Simulation summary

| crystal | symmetry | case | functional | remark | calculated E_gap [eV] | experiment |
|---|---|---|---|---|---|---|
| YCo2In | Pmma | (0 0 1)-oriented surface, 21.2 Å thick film | PBEsol+DMFT | - | 0.0 | - |
| YSeO3F | P21/m | (0 1 0)-oriented surface, 7.0 Å thick film | HSE06 hybrid DFT | - | 5.8 | - |
| barium sulphide | P63/mmc | - | HSE06 hybrid DFT | - | 2.9 | BaS (rock salt, Fm-3m): band gap 3.8 eV (indirect) |
| CaAu4Cd2 | I4/mmm | (1 0 0)-oriented surface, 3.5 Å thick film | HSE12 | - | 0.0 | - |
| YbAl2Ge2 | P-3m1 | (0001)-oriented surface, 13.5 Å thick film | r2SCAN meta-GGA | doubtful | 0.0 | - |
| CuSe2Cl | P21/c | 2D sheet, 5 monolayers | HSE06+D3(BJ) | - | 1.6 | bulk CuSe2Cl (P21/c): band gap 1.45 eV |
| TiW2NbO8 | Imm2 | - | HSE06 hybrid DFT | - | 0.0 | - |
| Ag2CuInS4 | I-4 | (100) surface, 11.2 Å film | HSE06 hybrid DFT | - | 0.0 | - |
| Hf10Ga6C | P-31m | - | GGA-PBEsol | - | 0.0 | - |
| ordered Ta0.8Nb0.2C | - | thin film exposing the (001) face, ~9 Å thick, outermost Ta replaced by V | HISS | - | 0.0 | - |
| Ba2PtSi | R3m | (11-20)-oriented surface, 6.5 Å thick film | BEEF-vdW | - | 0.0 | - |
| Co2RhPd12 | C2/m | - | HISS | - | 0.0 | - |
| TiSi3C4 | Cm | (0 1 0)-oriented surface, 6.3 Å thick film | r2SCAN+D3(BJ)-ATM | - | 1.5 | - |
| UCu2Ge2 | I4/mmm | - | r2SCAN meta-GGA | - | 0.0 | band gap 0 eV (ThCr2Si2 type, a metal, no gap) |
| Cr12Pd3Rh | Fm-3 | - | GGA-PBEsol | - | 0.0 | - |
| Mg2Zn3S4Se | Imm2 | (010) surface, 7.8 Å film | HSE06 hybrid DFT | - | 3.4 | - |